DFT results

SevenNet-l3i5 (machine-learned potential) run on Ca2HfRuO6 (C2/m) finished: ΔHf = -2.57 eV per atom
PET-OMAD-S (machine-learned potential) run on monoclinic AlYIn2N4 (Pm, #6) finished: shear modulus (VRH average) = 48.64 GPa, Hill-averaged Young's modulus = 130.5 GPa, VRH Poisson's ratio = 0.341, polycrystalline P-wave velocity = 5.940 km s⁻¹, isotropic aggregate VS = 2.916 km s⁻¹, Debye temperature ΘD from the average sound velocity = 399.2 K
DFT (PBE) run on SnZrS4, 2D sheet finished: mean nearest-neighbour (NN) spacing = 2.571 angstrom, thickness excluding van der Waals radii = 2.931 angstrom, a-axis length = 3.677 angstrom, lattice constant b = 6.477 angstrom, mean bond length between the Zr site and its 6 nearest neighbours = 2.590 angstrom
DFT (PBEsol) run on orthorhombic ordered Cd0.5Zn0.5S0.5Se0.5 (Pmc2_1, #26), uniaxial strain ∥ [010]: +2.4%, transverse dimensions constant finished: mean nearest-neighbour (NN) spacing = 2.438 angstrom, shortest Cd–neighbor distance in the first coordination shell = 2.546 angstrom, maximum distance from Cd to its first-shell neighbors = 2.628 angstrom
HSE06 hybrid DFT run on tetragonal InSc2Y2N5 (I4mm, #107) finished: calculated band gap = 1.31 eV
HSE06@PBE run on tetragonal Cs2FBr (P4/mbm, #127) finished: calculated direct band gap = 5.257 eV
DFT (PBEsol) run on orthorhombic TiZrHfN3 (Imm2, #44), uniaxial strain ∥ [100]: +1.5%, transverse dimensions constant finished: mean nearest-neighbour (NN) spacing = 2.204 angstrom, shortest N–neighbor distance in the first coordination shell = 2.196 angstrom, maximum distance from N to its first-shell neighbors = 2.294 angstrom
HSE06 hybrid DFT run on hexagonal GaP (P-6m2, #187), at a pressure of 1.5 GPa finished: calculated band gap = 1.47 eV; vs measured: GaP (phase not stated) at ambient pressure: band gap = 2.26 eV (indirect, approximate)
DFT (PBE) run on tetragonal ordered Sc0.5Al0.5N (P4/mmm, #123), +3% (100) biaxial strain finished: directional harmonic mean hole mass ⟨1/mh*⟩⁻¹ = 0.271 m_e, strain energy = 27.14 meV per atom, mean in-plane stress (negative in compression) = 13.77 GPa
DFT-LDA run on trigonal Al3Sb2As (P3m1, #156) finished: directional harmonic mean hole mass ⟨1/mh*⟩⁻¹ = 0.199 m_e, shear modulus (VRH average) = 34.89 GPa, Hill-averaged Young's modulus = 87.87 GPa, C11 = 112.7 GPa, C12 = 37.28 GPa
HSEsol run on hexagonal MnTe (P6_3/mmc, #194), uniaxial strain ∥ [11-20]: +2%, transverse dimensions constant (remark: not the ground state) finished: calculated band gap = 0.00 eV; vs measured: MnTe (P63/mmc): band gap = 1.3 eV (roughly, an indirect gap, at liquid-helium temperature, on a bulk sample)
rev-vdW-DF2 run on cubic HS (F-43m, #216) finished: ΔHf = 0.73 eV per atom
PET-OMAD-S+D3(BJ) (machine-learned potential) run on Ga4TeSeS2 (P3m1) finished: lowest ω_opt(Γ) (< 0 if imaginary) = 16.66 cm-1
PET-OMat-S (machine-learned potential) run on rhombohedral Zr3N2 (R3m, #160) finished: average volume per atom = 14.7 A^3/atom
DFT (PBE) run on tetragonal Al2LuYO6 (I-42m, #121) finished: directional harmonic mean hole mass ⟨1/mh*⟩⁻¹ = 1.002 m_e
SCAN run on trigonal ordered PtS0.75Se1.25 (P3m1, #156), P3m1-type order, 25% pairs of dissimilar atoms (remark: doubtful: it includes the strain energy of another functional's geometry) finished: ΔHf = -0.51 eV per atom
rev-vdW-DF2 run on ordered W0.5Mo0.5VO5, 2D sheet, in-plane strain: +1%, biaxial finished: ionization potential (IP) = 5.75 eV
SevenNet-0 (machine-learned potential) run on trigonal GaBP2 (P3m1, #156), +2% (0001) biaxial strain (remark: without LO-TO splitting) finished: maximum zone-center phonon frequency (no LO-TO splitting) = 602 cm-1
DFT (PBEsol) run on hcp Zn, at a pressure of 6 GPa finished: change in cell volume = -5.613 %
WC run on cubic Au (Im-3m, #229) finished: average DOS within approximately ±0.2 eV of the Fermi level = 0.281 states/eV per atom, average band velocity magnitude at EF = 14.09 10⁵ m/s
MACE-MPA-0 (machine-learned potential) run on AgTlSe2 (P3m1) finished: ΔHf = -0.17 eV per atom
DFT (PBEsol) run on α-Sr3P2O8 (R-3m) finished: directional harmonic mean hole mass ⟨1/mh*⟩⁻¹ = 1.963 m_e
SevenNet-0 (machine-learned potential) run on tetragonal NbHfSr2O6 (I4/m, #87) (remark: without LO-TO splitting) finished: maximum zone-center phonon frequency (no LO-TO splitting) = 700 cm-1
r²SCAN+rVV10 run on monoclinic NiMgO2 (C2/m, #12) (remark: not the ground state) finished: directional harmonic mean hole mass ⟨1/mh*⟩⁻¹ = 1.850 m_e, largest local spin magnetic moment μ_spin = 1.658 μB